DFT results

Q: What does PBEsol+SOC give for hexagonal lithium phosphide in P6₃/mmc?
A: The computed minimum direct band gap is 2.065 eV.

Q: What does GGA-PBEsol give for lithium cyanamide in I4/mmm ((001)-plane biaxial strain: -1.5%)?
A: The computed minimum direct band gap is 3.687 eV.

Q: What does GW (G₀W₀@PBEsol) give for ordered Sc₀.₅In₀.₅N in P4̄m2 (uniaxial [001] strain of +2.4%, laterally clamped)?
A: The computed minimum direct band gap is 2.636 eV.

Experiment gives SiO2 (P42/mnm) an optical gap of 8.75 eV (single crystal, 290 K, optical absorption threshold).
Task: estimate the GGA-PBEsol result for β-cristobalite silica in I4̄2d.
Answer: computed minimum direct band gap 5.835 eV

Measurements on unstrained CdTe (F-43m) find a band gap of 1.5 eV (single crystal, 300 K, photoacoustic absorption edge).
Task: estimate the HSE06@PBE result for zinc-blende CdTe in F-43m (+2% biaxial strain in the (001) plane, other dimensions held).
Answer: computed minimum direct band gap 1.278 eV

Q: What does r2SCAN+D3(BJ) give for β-H₂CdO₂?
A: The computed minimum direct band gap is 2.651 eV.

Task: estimate the LDA result for cubic lithium bismuthide.
Answer: computed minimum direct band gap 1.359 eV

When GaAs0.75Sb0.25 (alloy, F-43m) is measured, the band gap is 1.08 eV (film, 300 K, photoemission).
Q: What does HSE give for ordered GaAs₀.₇₅Sb₀.₂₅ in I4̄2m?
A: The computed minimum direct band gap is 1.072 eV.

In experiments on B (amorphous), the smallest direct gap is 1.38 eV (film, from spectral dependence of imaginary permittivity, optical constants).
Task: estimate the r²SCAN result for α-boron ((101̄0)-plane biaxial strain: -0.8%).
Answer: computed minimum direct band gap 1.863 eV

In experiments on CaSe (NaCl type, Fm-3m) at ambient pressure, the smallest direct gap is 4.9 eV (single crystal, 2 K, direct gap at X point).
Q: What does HSE give for NaCl-type calcium selenide (at 3 GPa)?
A: The computed minimum direct band gap is 3.998 eV.

Experiment gives KF (Fm-3m) at ambient pressure a band gap of 10.8 eV.
Task: estimate the HSE result for KF in Fm-3m (at 15 GPa).
Answer: computed minimum direct band gap 9.975 eV

Task: estimate the PBE0@PBE result for B2NP in P-4m2 (-1.5% biaxial strain in the (001) plane, other dimensions held).
Answer: computed minimum direct band gap 2.748 eV

Q: What does HSE06@PBE give for Li1 S2 Y1 in R3̄m?
A: The computed minimum direct band gap is 4.045 eV.

In experiments on RbBr (rock salt, Fm-3m) at ambient pressure, the band gap is 7.2 eV (mostly low-temperature values).
Task: estimate the GW (G₀W₀@PBE) result for rock-salt rubidium bromide (at 4.5 GPa).
Answer: computed minimum direct band gap 7.220 eV

Task: estimate the optB88-vdW result for Ca1 Mg2 Sb2 in P3̄m1 ((0001)-plane biaxial strain: +1%).
Answer: computed minimum direct band gap 1.255 eV

Q: What does PW91 give for tetragonal BaO2 in I4/mmm?
A: The computed minimum direct band gap is 2.338 eV.